Calculated properties

* InTe in I4/mcm, (1 0 1)-oriented surface, 5.4 Å thick: DFT (PBEsol) electron affinity χ 4.14 eV
* ordered In<sub>0.5</sub>Ga<sub>0.5</sub>As in P3m1, (11-20)-oriented surface, 8.3 Å thick: BLYP electron affinity χ 3.52 eV
* LiGaSe<sub>2</sub> in R3m, (11-20)-oriented surface, 4.1 Å thick: optB88-vdW electron affinity χ 3.63 eV
* MgTe in Fm-3m, (001) surface, 17.9 Å film: DFT-LDA electron affinity χ 4.64 eV
* ordered Sn<sub>0.5</sub>Ge<sub>0.5</sub>N in Ima2, (0 1 0)-oriented surface, 7.7 Å thick: HSE06+D3(BJ) electron affinity χ 2.98 eV
* ScSbSeTe<sub>2</sub> in Cm, 2D sheet, 2-layer: PBE+D3(BJ) electron affinity χ 4.61 eV
* ordered SnSi<sub>1.5</sub>Ge<sub>1.5</sub>C in Cm, (0 1 0)-oriented surface, 3.8 Å thick: DFT (PBE) electron affinity χ 3.95 eV
* In6TeSe3S2, sheet: DFT (PBEsol) electron affinity χ 4.61 eV
* MoSTe, 2D sheet: r2SCAN meta-GGA (remark: doubtful) electron affinity χ 4.97 eV
* PbSnO<sub>2</sub> in R3m, (11-20)-oriented surface, 3.8 Å thick: DFT-LDA electron affinity χ 2.85 eV
* Sn<sub>2</sub>PtS<sub>3</sub>Se<sub>3</sub> in Cm, 2D sheet, 2-layer: rVV10 (remark: doubtful) electron affinity χ 5.15 eV
* orthorhombic GeS in Pnma, 2D sheet, 2-layer: rev-vdW-DF2 electron affinity χ 3.68 eV [measured: GeS (Pnma): electron affinity 4.11 eV (photoemission ionisation energy minus band gap)]
* Janus PtSSe in P3m1, 2D sheet, 2-layer: rev-vdW-DF2 (remark: doubtful) electron affinity χ 4.34 eV
* 2H-Si<sub>0.5</sub>Ge<sub>0.5</sub>, (11-20)-oriented surface, hydrogen-terminated film, 3.9 Å thick: DFT (PBEsol) electron affinity χ 2.61 eV
* PbCl2-type CaF<sub>2</sub>, (0 1 0)-oriented surface, 5.3 Å thick: DFT (PBEsol) electron affinity χ 1.55 eV
* ordered Sn<sub>0.25</sub>Ge<sub>0.75</sub> in P3m1, (11-20)-oriented surface, hydrogen-terminated film, 4.2 Å thick: r2SCAN meta-GGA electron affinity χ 2.69 eV
* Ca<sub>2</sub>PI in R-3m, (11-20)-oriented surface, 8.6 Å thick: DFT-LDA electron affinity χ 2.72 eV
* Cd5HgSe3Te3 in Cm, (010) surface, 20.0 Å film: DFT (PBE) electron affinity χ 4.59 eV
* Cd<sub>2</sub>ZnCl<sub>6</sub> in C2/m, 2D sheet, 2-layer: revPBE+D3(BJ) electron affinity χ 3.83 eV
* wurtzite AlP, (10-10)-oriented surface, 13.4 Å thick: PBE+D3(BJ) electron affinity χ 3.95 eV
* YAl<sub>2</sub>N<sub>3</sub> in P2<sub>1</sub>/m, (1 0 0)-oriented surface, 11.1 Å thick: r²SCAN+SOC electron affinity χ 2.56 eV
* rutile TiO2 in P42/mnm, (100) surface, 4.6 Å film: DFT (PBEsol) electron affinity χ 4.72 eV [measured: TiO2 (rutile, P42/mnm): electron affinity 3.9 eV (approximate)]
* 2H-WS2 in P63/mmc, sheet, 1 layer: HSE06@PBE electron affinity χ 3.54 eV [measured: WS2 (R3m): electron affinity 3.62 eV (film, 1 layer, inverse photoemission with UPS)]
* InGaAlAs3, (010) film, about 10 Å thick ({100} on the underlying tetragonal axes), with Sb for the outermost As: HSE06@PBE electron affinity χ 3.83 eV